Simulation summary

crystal & space group & theory & computed smallest direct gap [eV] & lab value \\
\hline
monoclinic Br₃Cl₃Cs₂Sn₂ & Cm & HSE & 0.377 & CsSnCl1.5Br1.5 (alloy, Pm-3m): band gap 2.26 eV (diffuse reflectance) \\